First-principles data

DFT-r2SCAN run on Zn4Au5Pd in Cmmm, No. 65 finished: density of states within about 0.2 eV of the Fermi level = 0.267 states/eV per atom
r²SCAN+D3(BJ) run on C34H28N4 in C2/m, No. 12, at 6 GPa finished: longest distance from N to its first shell of neighbours = 1.152 Å, change in volume = -20.91 %
DFT-PBEsol run on WCo2Ge3 in P-4m2, No. 115 finished: elastic constant C33 = 296.2 GPa, elastic constant C44 = 49.44 GPa, Poisson's ratio (Hill average) = 0.333, longitudinal speed of sound in a polycrystal = 5.218 km/s, transverse speed of sound in a polycrystal = 2.614 km/s, elastic Debye temperature = 357.9 K
HSE06+D3 run on C6H10N2O4 in Ibam, No. 72 finished: longest distance from O to its first shell of neighbours = 1.264 Å
r²SCANh run on NiScSb in F-43m, No. 216, on the lattice of LuNiSb finished: calculated band gap = 0.6 eV [experimental value: unstrained NiScSb (F-43m): band gap 0.38 eV (Arrhenius fit of resistivity)]
r²SCAN+D3(BJ) run on GaS (gallium monosulfide) in R-3m, No. 166, at 4 GPa finished: hole mass (harmonic mean over directions) = 0.380 m_e
DFT-PBEsol run on NiNb7 in R-3m, No. 166, +0.5% uniaxial strain along [11-20] finished: density of states within about 0.4 eV of the Fermi level = 0.970 states/eV per atom, energy relative to the unstrained cell = 0.215 meV/atom, uniaxial stress, positive in tension = 0.706 GPa
DFT (LDA) run on SnCoMnZr in F-43m, No. 216 finished: calculated band gap = 0.0 eV
DFT-r2SCAN run on NiNb in Pmma, No. 51, -1.2% uniaxial strain along [001] finished: volume = 14 Å³ per atom
DFT-HSE06 run on Sn3In2Pd3 in R-3m, No. 166 finished: calculated band gap = 0.0 eV
DFT-PBEsol run on Ru2YGeSi in I4mm, No. 107 finished: density = 7.762 g/cm³, mean distance to the nearest neighbour = 2.521 Å, lattice constant a = 4.167 Å, lattice constant c = 9.653 Å, mean distance from the Y site to its 18 nearest neighbours = 3.238 Å
DFT-HSE06 run on CuBS2 in P2_1, No. 4, +1.5% uniaxial strain along [001] finished: lattice constant a = 3.920 Å, lattice constant b = 4.773 Å, lattice constant c = 6.995 Å, density = 3.525 g/cm³, mean distance to the nearest neighbour = 1.925 Å, shortest distance from Cu to its first shell of neighbours = 2.300 Å
DFT-r2SCAN run on ScB3N4 in Amm2, No. 38, Imm2 order (remark: doubtful: a label or description may not fit the structure that was computed) finished: calculated band gap = 0.7 eV
PET-OMAD-S (machine-learned potential) run on Pt7Lu in Fm-3m, No. 225 finished: longitudinal speed of sound in a polycrystal = 3.823 km/s, transverse speed of sound in a polycrystal = 1.753 km/s, elastic Debye temperature = 235.1 K
DFT-HSE06 run on Hg4PbS3Se2 in Imm2, No. 44 finished: calculated smallest direct gap = 0.733 eV
DFT (LDA) run on Al2Cu2PtIrTi2 in P-4m2, No. 115 finished: density of states within about 0.2 eV of the Fermi level = 0.646 states/eV per atom
DFT-HSE06 run on Ti3HfC3 in Cmcm finished: energy of formation = -0.9 eV per atom
DFT-HSE06 run on InNbO4 (indium orthoniobate) in P2/c, No. 13, +1.6% uniaxial strain along [100] finished: calculated band gap = 4.8 eV
PET-OMat-S (machine-learned potential) run on Nb4SiC2P in P-6m2, No. 187 finished: bulk modulus = 197 GPa
GAM run on Ga2Al4P3As3 in P3m1 (remark: doubtful) finished: mean electron mass = 0.33 electron masses
DFT-PBEsol run on KIrTe2 in P-3m1 finished: shear modulus (Hill average) = 28.40 GPa, Young's modulus (Hill average) = 71.54 GPa, elastic constant C11 = 114.0 GPa, elastic constant C12 = 37.85 GPa, elastic constant C13 = 27.50 GPa
rMS-RPBEl run on MoB3 (molybdenum triboride) in R-3m, No. 166, on the lattice of CrB3 finished: density of states within about 0.2 eV of the Fermi level = 0.204 states/eV per atom
DFT-PBEsol run on TaCsBr3 in P6_3/mmc, No. 194 (remark: without LO-TO splitting) finished: top optical phonon = 193 cm⁻¹
DFT-PBEsol run on NiAs-type IrSn in P63/mmc, at 3 GPa finished: volume = 19 Å³ per atom [experimental value: IrSn (P63/mmc) at ambient pressure: volume 19.05 Å³/atom (diffraction)]